Computed values

| Compound | Symmetry | Theory | Volume [Å³ per atom] | lab value |
|---|---|---|---|---|
| tin hypothiodiphosphate | R-3 | r²SCAN+rVV10 | 24.1 | Sn2P2S6 (P21/c): volume 22.66 Å³/atom (diffraction) |
| MgHfWO6 | P312 | r²SCAN | 11.3 | - |
| hexagonal lanthanum oxysulfide | - | r²SCAN | 19.9 | volume 19.70 Å³/atom (diffraction) |
| Y3Bi5O12 | I-43m | r²SCAN | 16.6 | - |